Q: What does r²SCAN+rVV10 give for the (010) surface of perovskite BaZrS3 (space group Pnma) (remark: may be polar)?
A: The surface energy is 0.75 J/m².

Q: What does r²SCAN+rVV10 give for Hg₅Br₂ (space group C2/c)?
A: The net spin moment is 0.00 μB/atom.

Q: What does r²SCAN+rVV10 give for CsNiCl3-type cesium cadmium bromide?
A: The net spin moment is 0.00 μB/atom.

Task: estimate the DFT-r2SCAN result for AlZr₇N₈ (space group Fm3̄m).
Answer: incompressibility 261 GPa

Q: What does DFT-r2SCAN give for the (11-21) surface of Fe2P-type Pt2Ge (space group P-62m)?
A: The ΔE_H* (r2SCAN) is -0.60 eV.

As measured, V4O7 (P-1) has a volume of 10.04 Å³/atom (diffraction).
Q: What does r²SCAN+U+rVV10 give for V4O7 (space group P-1)?
A: The volume per atom is 10.1 Å3/atom.

Q: What does r²SCAN+rVV10 give for the (110) facet of antiperovskite Y₃AlC?
A: The surface energy is 1.52 J/m².

Q: What does r²SCAN+rVV10 give for the (112̄0) facet of MgHgSeS (space group P3m1)?
A: The ionisation energy is 5.73 eV.